## Mn4Ni4PtCd [R-3m, rhombohedral]
r²SCAN results
net magnetization: 1.94 Bohr magnetons per atom

## Li2Mn2O5 [C2, monoclinic]
r²SCAN+U results
crystal density: 4.17 g/cm³
energy relative to competing phases: 65 meV per atom

## Cs3RhO3 [P-1, triclinic]
r²SCAN results
calculated E_gap: 0.68 eV

## Ba2YHO3 [P4/nmm, tetragonal]
r²SCAN results
net magnetization: 0.00 Bohr magnetons per atom

## K2AlNbO5 [P-6m2, hexagonal]
r²SCAN results
crystal density: 3.34 g/cm³
energy relative to competing phases: 42 meV per atom
atomisation energy per atom: 5.63 eV per atom

## K2Ba4AuBi3 [I4/mmm, tetragonal]
HSE06 results
calculated E_gap: 0.95 eV

## KSiF5 [P42nm]
PBE results
formation enthalpy: -3.12 eV per atom

## lanthanum tungsten nitride (LaWN3) [C2/c, monoclinic]
r²SCAN results
volume per atom: 16.6 Å3/atom

## anhydrous magnesium sulfate (MgSO4) [I4_1/amd, tetragonal]
an optimally tuned hybrid results
calculated E_gap: 10.10 eV

## CaPoF6 [P-1, triclinic]
HSE06 results
formation enthalpy: -2.91 eV per atom

## Rb2SrP4O12 [I-4, tetragonal]
HSE06 results
formation enthalpy: -2.50 eV per atom

## UPtGe [Pnma, orthorhombic]
PBE results
largest atom-resolved magnetic moment: 1.99 Bohr magnetons
saturation magnetic polarisation Js: 0.00 T
absolute spin polarisation at the Fermi level: 0.0 %
magnetic energy difference ΔE = E_other − EFM (lowest-energy other order): -11 meV per magnetic atom

## lithium nickel dioxide (LiNiO2) [C2, monoclinic]
r²SCAN results
crystal density: 4.96 g/cm³
energy relative to competing phases: 10 meV per atom
atomisation energy per atom: 4.52 eV per atom
observed: LiNiO2 (R-3m): density = 4.78 g/cm³

## wolframite-type ferrous tungstate
r²SCAN+U results
largest atom-resolved magnetic moment: 3.45 Bohr magnetons
saturation magnetic polarisation Js: 0.00 T
magnetic energy difference ΔE = E_other − EFM (lowest-energy other order): -5 meV per magnetic atom
observed: ordered moment = 4.75 μB (for Fe, 30 K, neutron powder diffraction)

## SiB2O5 [C2, monoclinic]
PBE results
crystal density: 1.79 g/cm³
atomisation energy per atom: 6.60 eV per atom

## HfTa3Te [P4/nmm, tetragonal]
r²SCAN+rVV10 results
formation enthalpy: -0.27 eV per atom

## Ba3Si4B4O17 [P-1, triclinic]
r²SCAN results
volume per atom: 12.3 Å3/atom

## Ta2IrB2 [P4/mbm]
PBE results
formation enthalpy: -0.70 eV per atom

## HgMoO4 [I-4]
r²SCAN results
formation enthalpy: -1.43 eV per atom

## NaGaH4 [Cmcm]
r²SCAN results
elastic shear modulus: 8.7 GPa
modulus of elasticity: 22 GPa

## γ-silver sulfoiodide
HSE06 results
calculated E_gap: 1.47 eV
observed: Ag3SI (β, Pm-3m): optical gap = 1.11 eV (298 K, annealed, photoacoustic spectroscopy)

## TiVGeC [P6_3mc, hexagonal]
r²SCAN results
crystal density: 6.10 g/cm³
energy relative to competing phases: 8 meV per atom
atomisation energy per atom: 5.92 eV per atom
density of states at the Fermi level: 0.43 per eV per atom

## magnesium orthotellurate (Mg3TeO6) [R-3, rhombohedral]
diffusion Monte Carlo on cohesion (with LDA's fixed nodes, against r²SCAN) results
DMC correction to E_coh: -0.21 eV per atom

## Cs4PbMnS4 [I222]
PBE results
volume per atom: 37.3 Å3/atom

## CaHgSn [P6_3mc, hexagonal]
r²SCAN results
compression modulus: 50 GPa

## Dy5S7 [C2/m, monoclinic]
r²SCAN results
remark: 4f moments left out
net magnetization: 0.00 Bohr magnetons per atom

## BaCaAuBi [P4/nmm, tetragonal]
r²SCAN results
calculated E_gap: 0.63 eV

## B2 strontium monosulfide
HSE06 results
volume per atom: 24.2 Å3/atom
observed: SrS (Fm-3m): volume = 27.27 Å³/atom (diffraction)

## Rb2AgRhCl6 [Fm-3m, cubic]
r²SCAN+rVV10 results
net magnetization: 0.00 Bohr magnetons per atom

## ScFeB4 [Cmmm], no spin
PBE results
elastic shear modulus: 196 GPa
modulus of elasticity: 459 GPa

## Au2SnF8 [P-1, triclinic]
HSE06 results
calculated E_gap: 3.11 eV

## In4SnTeBr4 [Imm2, orthorhombic]
HSEsol results
net magnetization: 0.00 Bohr magnetons per atom